| Formula | Space group | System | Functional | Remark | Calculated bandgap [eV] | experiment |
|---|---|---|---|---|---|---|
| MnFeAl2 | Fm-3m | (110) surface, 4.1 Å film | rev-vdW-DF2+SOC | - | 0.00 | - |
| HfTe5 | Cm | sheet, 2 layers | N12-SX | - | 0.71 | bulk HfTe5 (Cmcm): band gap = 0.03 eV (single crystal, 185 K, ARPES) |
| NiFeK₂Cl₆ | C2 | - | hybrid DFT (HSE06) | - | 2.15 | - |
| Ni₄RuFe₃Nb₄Mg₄ | P4̄3m | - | BEEF-vdW | - | 0.00 | - |
| ordered Ta₁.₅Nb₀.₅Mn | - | (110) surface slab, approximately 9 Å thick, {110} in cubic notation, with titanium replacing the outermost manganese | hybrid DFT (HSE06) | - | 0.00 | - |
| Cu₄MgP₂ (001) | P4₂/mnm | film thickness 3.7 Å | hybrid DFT (HSE06) | doubtful | 0.56 | - |
| Ni₂CoIrSc₄ (112̄0) | R3̄m | film thickness 6.6 Å | GAM | - | 0.00 | - |
| ReMoS₃Se | P2/m | atomically thin sheet, 2 layers thick | PBEsol+DMFT | - | 0.00 | - |
| SnGaMn | - | (001) surface slab, thickness ~12 Å, Zn replacing the outermost Sn atoms | PBEsol+DMFT | - | 0.00 | - |
| Zn₂YGe₂ | Cmcm | - | SG4 | - | 0.00 | - |
| AlInBP₃ (010) | Imm2 | film thickness 3.7 Å | DFT (LDA) | - | 0.92 | - |
| InCa₃N₃ (001) | Cmcm | film thickness 7.5 Å | HISS | - | 1.55 | - |
| ScNiAl4 | P21/m | (110) surface, 11.4 Å film | hybrid DFT (HSE06) | - | 0.00 | - |
| ordered CuGa₀.₅Al₀.₅Te₂ | Fmm2 | - | evGW0@r²SCAN | - | 0.92 | CuGa0.5Al0.5Te2 (alloy, I-42d): band gap = 1.45 eV (nanostructure) |
| Mo₂Ti | I4/mmm | - | hybrid DFT (HSE06) | - | 0.00 | - |
| Sn₂Al₃RuSc₃ (101̄0) | P6̄2m | film thickness 6.0 Å | PBEsol+DMFT | - | 0.00 | - |
| BiSc₅ (010) | Cmmm | film thickness 13.9 Å | r²SCAN+SOC | - | 0.00 | - |
| ordered Ba₀.₅Ca₀.₅Mg₂Au₃ | I4/mmm | - | DFT (LDA) | - | 0.00 | - |
| TiAg2Al | P4/mmm | - | DFT (r2SCAN) | - | 0.00 | - |
| TaMoB | - | (001) film, about 8 Å thick (on the ordered crystal's own axes), with W for the outermost Mo | hybrid DFT (HSE06) | - | 0.00 | - |
| GaLiK₂As₂ | Cmce | - | hybrid DFT (HSE06) | - | 1.50 | - |
| Bi₂AcLi₂Rb (112̄0) | P3̄m1 | film thickness 4.9 Å | BEEF-vdW | - | 0.59 | - |
| InPd₆Sb | P6̄m2 | - | DFT (PBEsol) | - | 0.00 | - |
| PtRhGe₂ (010) | Pmn2₁ | film thickness 16.6 Å | optPBE-vdW | - | 0.00 | - |
| Sn₄AuRb₃ | Pmmn | - | DFT (PBEsol) | - | 0.54 | - |
| PdTa₅ (110) | P4/mmm | film thickness 9.3 Å | HISS+SOC | - | 0.00 | - |
| BaPb4Te5 | Immm | - | hybrid DFT (HSE06) | - | 1.65 | - |
| Sn₂Ni₃Au₂ (0001) | R3̄m | film thickness 13.5 Å | hybrid DFT (HSE06) | - | 0.00 | - |
| RuSrGe₃ (112̄0) | P6₃/mmc | film thickness 12.3 Å | HSE12 | - | 0.00 | - |
| AgCsCl₂ | - | (001) surface slab, thickness: approx. 11 Å | HSE06@PBE | - | 4.30 | - |
| Rh₂BaF₁₂ | P1̄ | - | HISS | - | 3.08 | - |
| orthorhombic yttrium nickelate | - | - | hybrid DFT (HSE06) | - | 0.00 | - |